Computed values

| crystal | space group | system | experimental value | theory | remark | result |
|---|---|---|---|---|---|---|
| LaAgO2 | R-3m | neutral Ag-on-La antisite, 28-atom cell | - | DFT (LDA) | - | calculated widest gap near the Fermi level 1.620 eV; calculated gap between filled and empty levels 0.641 eV |
| ordered PdGe0.25Si0.75 | Pm | biaxially strained by -3% in the ordered crystal's own (010) plane | - | DFT-PBE | - | lattice constant a 5.508 Å; lattice constant b 3.646 Å; lattice constant c 6.042 Å |
| InKTe2 | I4/mcm | - | volume 33.78 Å³/atom (296 K, diffraction) | DFT-PBEsol | - | volume 33 Å³/atom |
| FeB-type titanium monosilicide (010) surface | - | 5.5 Å thick layer | - | DFT-PBEsol | - | density of states within about 0.2 eV of the Fermi level 0.617 states/eV per atom |
| Pt6Ge2Si | P31m | neutral Si on the Pt site (Si_Pt) (11-fold site), calculated in a cell of 27 atoms | - | DFT (LDA) | - | mean outward shift of the defect site's first shell of neighbours -0.023 Å; largest shift of a host atom 1.145 Å |
| zinc-blende InP | F-43m | (110) surface, 6.2 Å film | bulk InP (zincblende, F-43m): band gap 1.34 eV (300 K, direct) | HSE06@PBE | - | calculated band gap 1.2 eV |
| strontiofluorite (strontium fluoride) | - | In at the Sr position (In_Sr), substitution level 1/8 | - | DFT-r2SCAN | - | lattice constant a 5.776 Å; mean distance from the doped site to its 8 nearest neighbours 2.467 Å; change in volume per atom -1.059 % |
| C11b AlCr2 (110) surface | - | 10.3 Å thick layer | - | DFT-PBEsol | doubtful | surface energy 2.6 J/m2 |